When Ba2CaWO6 (R-3) is calculated with HSE06, the calculated band gap is 4.4 eV. In the lab, Ba2CaWO6 (I4/m) shows a band gap of 3.6 eV (powder, diffuse reflectance).
When hexagonal Cu$_{3}$P (P6$_{3}$/mmc) is calculated with r2SCAN+rVV10, the calculated band gap is 0.0 eV.
We ran G0W0 with spin-orbit coupling on BaHBr (P4/nmm) and found that its calculated band gap is 5.2 eV.
We ran r2SCAN on tetragonal Ba$_{3}$Ni$_{2}$As$_{2}$H$_{4}$ (I4/mmm) and found that its calculated band gap is 0.0 eV.
We ran HSE06 on 2H-WS$_{2}$ (P6$_{3}$/mmc) and found that its calculated band gap is 1.6 eV. Measurements on it find a band gap of 1.4 eV (2H, bulk, indirect).
When rhombohedral NiSnS$_{2}$Br$_{2}$ (R$\bar{3}$m) is calculated with HSE06, the calculated band gap is 2.4 eV.
When LiAlF4 (C2/c) is calculated with HSE06, the calculated band gap is 9.9 eV.
When orthorhombic HgSiSe$_{3}$ (C222$_{1}$) is calculated with an optimally tuned hybrid with spin-orbit coupling, the calculated band gap is 2.5 eV.
When monoclinic Li$_{2}$Ge$_{3}$ON$_{4}$ (P2$_{1}$) is calculated with HSE06, the calculated band gap is 4.4 eV.
When monoclinic ordered BiI$_{0.5}$Cl$_{0.5}$ (Cm) is calculated with HSE06, the calculated band gap is 0.8 eV.
When tetragonal LiGaBr$_{4}$ (I$\bar{4}$) is calculated with HSE06, the calculated band gap is 4.9 eV.
We ran r2SCAN+rVV10 on YAgSb2 (P4/nmm) and found that its calculated band gap is 0.0 eV.
We ran r2SCAN+rVV10 on monoclinic Sr$_{2}$ZnGeN (P2$_{1}$/m) and found that its calculated band gap is 0.0 eV.
When tetragonal Ra$_{2}$MgF$_{6}$ (I4/mmm) is calculated with r2SCAN, the calculated band gap is 7.4 eV.
When orthorhombic LuScS$_{3}$ (Imm2) is calculated with r2SCAN+rVV10, the calculated band gap is 1.5 eV.
We ran HSE06 on monoclinic Bi$_{2}$Se$_{3}$ (C2/m) and found that its calculated band gap is 0.9 eV. Experiment gives Bi2Se3 (tetradymite, R-3m) a band gap of 0.27 eV (298 K).
When orthorhombic MnO(OH) (Pmn2$_{1}$) is calculated with r2SCAN+rVV10, the calculated band gap is 1.3 eV.
When tetragonal ZrN$_{2}$ (I4/mcm) is calculated with r2SCAN, the calculated band gap is 0.0 eV.
We ran HSE06 on Mg3TiCO3 (P4/mmm) and found that its calculated band gap is 0.0 eV.
We ran DD-RSH-CAM with spin-orbit coupling on MgIn2SiP4 (I-42m) and found that its calculated band gap is 2.5 eV.
When rhombohedral RhPS (R3) is calculated with GW (G₀W₀@r2SCAN), the calculated band gap is 2.2 eV.
When tetragonal ordered Cs$_{0.5}$Rb$_{0.5}$Cl (P4/mmm) is calculated with r2SCAN+rVV10, the calculated band gap is 5.9 eV.
We ran HSE06 on α-CaAlF5 (C2/c) and found that its calculated band gap is 9.6 eV.
When orthorhombic TiTaB (Cmcm) is calculated with r2SCAN, the calculated band gap is 0.0 eV.
We ran DD-r2SCANH with spin-orbit coupling on K3TlF4 (I4/mmm) and found that its calculated band gap is 6.9 eV.
We ran r2SCAN on skutterudite Ge$_{3}$Ir$_{2}$S$_{3}$ and found that its calculated band gap is 1.2 eV.
When trigonal ZnIn$_{2}$SnTe$_{4}$ (P3m1) is calculated with r2SCAN+rVV10, the calculated band gap is 0.3 eV.
We ran HSE06 on monoclinic WOBr$_{3}$ (C2/m) and found that its calculated band gap is 1.2 eV.
When tetragonal MgHfH$_{4}$ (P4/mmm) is calculated with rev-vdW-DF2, the calculated band gap is 0.0 eV.
When tetragonal AgAlTe$_{2}$ (P$\bar{4}$m2) is calculated with DD-r2SCANH with spin-orbit coupling, the calculated band gap is 1.5 eV. When AgAlTe2 (I-42d) is measured, the band gap is 2.3 eV.
We ran DD-r2SCANH with spin-orbit coupling on monoclinic Zn$_{2}$Sb$_{3}$Br (C2/c) and found that its calculated band gap is 1.8 eV.
We ran G0W0 with spin-orbit coupling on rhombohedral KIO$_{3}$ (R3m) and found that its calculated band gap is 4.2 eV. When KIO3 (P1) is measured, the optical gap is 4.02 eV (single crystal, 298 K, optical absorption edge).